Simulation summary

| crystal | symmetry | system | method | result | expt. |
|---|---|---|---|---|---|
| Zn2CdTe3 | P3m1, no. 156 | (11-20) face, 6.7 Å thick | HSE06@PBE | calculated E_g 2.3 eV | - |
| Bi2Te3-type In2Te3 | R-3m, no. 166 | atomically thin sheet, 1L | PBE+D3(BJ) | mean nearest-neighbor separation 2.931 Å; vertical distance between the top and bottom atoms 7.074 Å; cell parameter a 4.203 Å | - |
| Ta2O5 | Cmmm, no. 65 | - | vdW-DF-cx | calculated smallest valence-to-conduction band gap at the same k-point 2.677 eV | Ta2O5 (Amm2): band gap = 4.0 eV (powder, diffuse reflectance) |
| Zn2SeTe | R3m, no. 160 | (11-20) face, 4.1 Å thick | HSE06 | IP 6.2 eV | - |